DFT results

Q: What does hybrid DFT (HSE06) give for ScSbO$_4$ in P2$_1$/c?
A: The calculated min. direct gap is 4.64 eV, the calculated band gap with SOC is 4.64 eV, the D$_{calc}$ is 5.54 g/cm³ and the E$_{hull}$ (compound itself excluded from the hull) is -90 meV/atom.

Q: What does DFT (r2SCAN) give for RhLaGe in P4/nmm?
A: The magnetic moment is 0.00 μB per atom.

Task: estimate the r2SCAN+rVV10 result for the (0001) face of WIn$_6$O$_{12}$ in R-3.
Answer: valence band maximum below the vacuum level 7.18 eV

Q: What does DFT (r2SCAN) give for AgPt$_7$ in Fm-3m?
A: The D$_{calc}$ is 19.84 g/cm³, the E$_{hull}$ (compound itself excluded from the hull) is 6 meV/atom, the atomization energy per atom is 5.34 eV atom⁻¹ and the D(E$_F$) is 1.24 per eV per atom.

Q: What does DFT (r2SCAN) give for La$_5$GeSe$_4$ in I4/m?
A: The heat of formation is -2.07 eV atom⁻¹.

Q: What does DFT (r2SCAN) give for Hf$_4$O in P-43m (non-spin-polarized)?
A: The heat of formation is -0.96 eV atom⁻¹.

Q: What does derived from HSE06, and from the study of doping limits (r2SCAN, against HSE06's band edges) give for ZnLa$_2$O$_4$ in Pnma?
A: The energy span from the hole-doping limit to the electron-doping limit is 2.36 eV.

Task: estimate the DFT (r2SCAN) result for Nb$_2$PbO$_6$ in C2/m.
Answer: heat of formation -2.59 eV atom⁻¹

Q: What does DFT (r2SCAN) give for MnIr5 in Cmmm?
A: The D$_{calc}$ is 20.05 g/cm³, the E$_{hull}$ (compound itself excluded from the hull) is 22 meV/atom, the atomization energy per atom is 6.63 eV atom⁻¹ and the D(E$_F$) is 0.74 per eV per atom.

Q: What does HSE06+D3 give for KAg2SbS4 in I-42m?
A: The atomic volume is 23.9 Å3/atom.
In the lab, it shows a volume of 25.01 Å³/atom (diffraction).

Task: estimate the DFT (r2SCAN) result for the (001) face of Ni$_2$MgBa in Pmma.
Answer: surface energy σ 0.35 J/m^2

Task: estimate the hybrid DFT (HSE06) result for Al$_5$La$_9$Se$_{21}$ in R3.
Answer: calculated band gap with SOC 2.50 eV, D$_{calc}$ 5.45 g/cm³ and E$_{hull}$ (compound itself excluded from the hull) -14 meV/atom

Task: estimate the r2SCAN+U result for Mo$_5$Cu$_4$O$_{17}$ in P-1.
Answer: atomic volume 12.2 Å3/atom
In the lab, Mo5Cu4O17 (P-1) shows a volume of 12.15 Å³/atom (diffraction).

Task: estimate the DFT (r2SCAN) result for SnY$_2$Se in Cmcm.
Answer: atomic volume 25.9 Å3/atom

Task: estimate the DFT (r2SCAN) result for AlSc in Cmcm (remark: the magnetic order is undecided).
Answer: magnetic moment 0.21 μB per atom

Q: What does DFT (r2SCAN) give for Ga$_5$CuTi$_4$ in P4/m?
A: The heat of formation is -0.45 eV atom⁻¹.

Task: estimate the DFT (r2SCAN) result for Ag3Sn4Se8 in C2/m.
Answer: heat of formation -0.32 eV atom⁻¹

Task: estimate the DFT (r2SCAN) result for CaCu5-type Ni$_5$Y.
Answer: atomic volume 13.2 Å3/atom
Measurements on it find a volume of 13.65 Å³/atom (diffraction).

Q: What does r2SCAN+rVV10 give for the (210) face of ScAsS in Pnma?
A: The surface energy σ is 0.82 J/m^2.

Q: What does DFT (r2SCAN) give for CaEu4O5 in I4/m?
A: The elongation ratio of the Wulff shape is 1, the particle flatness (Wulff model) is 1.01, the Wulff-averaged surface energy is 0.67 J/m^2, the energy of formation of a 5 nm nanocrystal is -2.947 eV atom⁻¹, the sphericity of the Wulff shape is 0.81 and the proportion of the equilibrium crystal habit covered by {001} faces is 32 %.

Q: What does DFT (r2SCAN) give for the (001) surface of monazite-type CaSO4 in P21/c?
A: The surface energy σ is 0.42 J/m^2.

Q: What does r2SCAN+rVV10 give for Te5O4F22 in I41/a?
A: The heat of formation is -2.01 eV atom⁻¹.

Task: estimate the r2SCAN+U result for MoNa$_3$O$_4$ in P-1.
Answer: heat of formation -2.02 eV atom⁻¹

Task: estimate the derived from a search for surface states (r2SCAN) result for Al$_2$BeSiN$_4$ in Pc.
Answer: bulk bandgap retention at the surface with a semilocal functional 61 %